GaP, Se at the P position (Se_P), 1-in-16 replacement by DFT-PBEsol -> calculated largest E_g near the Fermi energy 1.295 eV, calculated energy of the lowest unoccupied state relative to the highest occupied state 0.000 eV; vs expt.: undoped GaP (F-43m): band gap = 2.2 eV (surface-barrier photoresponse)
GaAlP2 (#31), neutral P-on-Ga antisite (P_Ga), +1.5% biaxial (001) strain, 32-atom supercell, elemental reference states by DFT-r2SCAN (remark: doubtful: it includes the strain energy of another functional's geometry) -> formation enthalpy 3.09 eV
Na2AgIn3S6 (#12) by r²SCAN+D4 -> B_0 62 GPa
Ga2NP (P3m1), (11-20) surface, 5.3 Å film by DFT-PBE -> surface energy per unit area 0.54 J/m2
fergusonite YNbO4, N at the O position (N_O) (3-fold site), doped with 6.25% nitrogen by HSE06@PBE -> calculated largest E_g near the Fermi energy 2.748 eV, calculated energy of the lowest unoccupied state relative to the highest occupied state 2.051 eV, total magnetic moment per cell 1 μB, largest local magnetic moment (spin contribution) 0.247 μB; vs expt.: undoped YNbO4 (C2/c): band gap = 4.1 eV (powder, absorption edge and luminescence excitation)
AuCu3Sn4 (0 1 0) surface (#12), t_film = 10.7 Å by DFT-r2SCAN -> surface energy per unit area 0.83 J/m2
Nb4BCP2 (P-3m1), neutral C-on-P antisite, 32-atom cell, from the pure elements by DFT-PBEsol -> formation enthalpy 2.52 eV
Sn2PtS6 (#164), neutral Sn-on-Pt antisite (Sn_Pt), cell size N_atoms = 36 by PBE0@PBE -> calculated largest E_g near the Fermi energy 2.014 eV, calculated energy of the lowest unoccupied state relative to the highest occupied state 2.014 eV
TiHfCN (R3m), (11-20) surface, 4.7 Å film by vdW-DF-cx -> mean density of states in a window of roughly ±0.2 eV centred on E_F 0.359 states/eV per atom
GaAl2SbAs2 (I-4m2) by HSE06@PBE -> calculated E_g 1.66 eV
W2SSe3 (#12), sheet, 2 ML by r²SCAN+D3(BJ) -> avg. NN distance r_NN 2.468 angstrom, z_max − z_min of the atomic positions 9.973 angstrom, mean interlayer d-spacing 6.550 angstrom
Li4AgCl5 (I4/mmm) by DFT-PBEsol -> E_form -1.69 eV/atom
Cu2InGaO4 (Pmma), neutral O vacancy (next to 1 Cu, 2 Ga and 1 In), 32-atom cell, from the pure elements by DFT-PBEsol -> formation enthalpy 3.66 eV
Ge3Si3C2 (#160), neutral Si-on-Ge antisite (Si_Ge) (next to 4 Si), cell size N_atoms = 32 by LAK -> mean density of states in a window of roughly ±0.4 eV centred on E_F 0.122 states/eV per atom
alpha-quartz GeO2 (P3121) by DFT (LDA) (remark: doubtful: it includes the strain energy of another functional's geometry) -> E_form -1.84 eV/atom; vs expt.: formation enthalpy = -551 kJ/mol (hexagonal, 298 K)
B2 NiAl (1 1 0) surface (#221), t_film = 4.1 Å by DFT-PBE -> mean density of states in a window of roughly ±0.2 eV centred on E_F 0.733 states/eV per atom
zinc-blende InP (F-43m), (110) surface, 8.4 Å film by DFT-PBEsol (remark: doubtful: it includes the strain energy of another functional's geometry) -> surface energy per unit area 0.68 J/m2; vs expt.: surface energy = 0.86 J/m² ((110) face, fracture surface energy)
Ge2SbAuTe5 (P3m1) by DFT-r2SCAN -> mean density of states in a window of roughly ±0.4 eV centred on E_F 0.495 states/eV per atom
ZrNCl (#166), sheet, 1L nanosheet by r²SCAN+D3(BJ) -> cleavage energy 0.27 J/m2
TaWS3Se (#156) by r²SCAN+D3(BJ) -> unit-cell parameter a 3.279 angstrom, unit cell dimension c 12.44 angstrom
NiAs-type CrSb (11-20) surface, t_film = 8.0 Å by DFT-PBEsol (remark: doubtful: it includes the strain energy of another functional's geometry) -> surface energy per unit area 1.22 J/m2
HfReSi (10-10) surface (#189), t_film = 6.0 Å by optB88-vdW -> mean density of states in a window of roughly ±0.2 eV centred on E_F 0.630 states/eV per atom
Mn2SbBi (P-6m2) by DFT-PBE -> unit-cell parameter a 4.201 angstrom, unit cell dimension c 5.715 angstrom
Pt2Mo-type VNi2 (Immm), (100) surface, 7.5 Å film by DFT-r2SCAN -> avg. NN distance r_NN 2.385 angstrom, separation of the film's two opposite outermost atomic planes 6.059 angstrom, minimum interatomic distance 2.302 angstrom